Simulation summary

According to DFT (LDA), monoclinic Ga2SbTeSe3 in No. 8 has a near-Fermi-level density of states (DOS, window half-width ≈ 0.4 eV) of 0.372 states/eV per atom.
According to DFT (LDA), tetragonal Ga4NiCo3Ge4 in No. 121 (remark: not the ground state) has a near-Fermi-level density of states (DOS, window half-width ≈ 0.4 eV) of 0.587 states/eV per atom, a spin polarisation near the Fermi level of -2.02 % and a largest on-site spin moment of 0.321 μB.
At the DFT-PBEsol level, pyrochlore V2Lu2O7 shows a near-Fermi-level density of states (DOS, window half-width ≈ 0.4 eV) of 0.479 states/eV per atom, a spin polarisation near the Fermi level of 97.79 % and a largest on-site spin moment of 0.865 μB. Measurements on V2Lu2O7 (Fd-3m) find an ordered moment of 0.95 μB (powder, for V, 5 K, SQUID saturation moment per V).
At the HSE12+SOC level, monoclinic Ta5Ti in No. 10 shows a near-Fermi-level density of states (DOS, window half-width ≈ 0.4 eV) of 1.006 states/eV per atom.